DFT results

When tetragonal PbTiO₃ (P4mm, tetragonal) is calculated with GW (G₀W₀@PBEsol), the computed minimum direct energy gap is 3.857 eV.

When Al3SbAs2 (I-4m2) is calculated with r2SCAN+D3(BJ), the computed minimum direct energy gap is 1.666 eV.

When monoclinic Ba₂Y₂O₅ (C2/m, monoclinic) ([100] axis strained uniaxially by -4.5%) is calculated with HSE06 hybrid DFT, the computed minimum direct energy gap is 4.312 eV.

When monoclinic In₂C₃N₆ (C2/m, monoclinic) is calculated with DD-RSH-CAM+SOC, the computed minimum direct energy gap is 3.471 eV.

We ran HSE12s+SOC on Rb3TeO3F3 (R3) (on the lattice of Cs3TeO3F3) and found that its computed minimum direct energy gap is 4.660 eV.

We ran DSH on monoclinic MgHfSiO₅ (Cc, monoclinic) (external pressure of 12 GPa) and found that its computed minimum direct energy gap is 8.102 eV.

When MgZn3S4 (P-4m2) is calculated with HSE06 hybrid DFT, the computed minimum direct energy gap is 3.602 eV. In experiments on Zn0.75Mg0.25S (alloy, P63mc), the band gap is 3.95 eV (film, 300 K, optical transmission).

When rhombohedral K₂BaMo₂O₈ (R3̄m, rhombohedral) ([11̄00] axis strained uniaxially by -2%) is calculated with HSE06 hybrid DFT, the computed minimum direct energy gap is 6.128 eV.

When rhombohedral Zn₅S₃SeTe (R3m, rhombohedral) (+3% equibiaxial strain in (101̄0), other strain components zero) is calculated with HSE12s, the computed minimum direct energy gap is 0.883 eV, the elastic strain energy is 18.37 meV/atom and the mean in-plane normal stress in the tension-positive convention is 4.115 GPa.

When Ag2BrI (P42cm) is calculated with LC-ωPBE, the computed minimum direct energy gap is 7.778 eV.

We ran sX-LDA on orthorhombic LiTlCl₂ (Cmcm, orthorhombic) (+3% isotropic strain within the (010) plane) and found that its computed minimum direct energy gap is 4.280 eV.

We ran HSE06+D3 on ZrS2 (P63mc) (-1.5% biaxial strain in the (0001) plane) and found that its computed minimum direct energy gap is 2.541 eV, its elastic strain energy is 5.679 meV/atom and its mean in-plane normal stress in the tension-positive convention is -2.538 GPa.

We ran optB86b-vdW on monoclinic Sn₅GeAs₆ (Cm, monoclinic) (remark: doubtful: the gap is so narrow that the bands may be crossed or inverted) and found that its computed minimum direct energy gap is 0.195 eV.

We ran HSE06 hybrid DFT on orthorhombic Rb₂AuI (Cmcm, orthorhombic) and found that its computed minimum direct energy gap is 0.961 eV.

When cubic Mg₄SSe₃ (Pm3̄m, cubic) ([001] axis strained uniaxially by -1.5%) is calculated with DD-r2SCANH, the computed minimum direct energy gap is 3.387 eV.

We ran HSE06 hybrid DFT on cubic BP (+2% strain along the [110] axis, no transverse cell relaxation) and found that its computed minimum direct energy gap is 4.135 eV, its elastic strain energy is 5.769 meV/atom and its uniaxial stress σ (positive in tension) is 7.995 GPa. Experimentally, BP (F-43m) has a smallest direct gap of 4.25 eV (film, photo- and electroreflectance).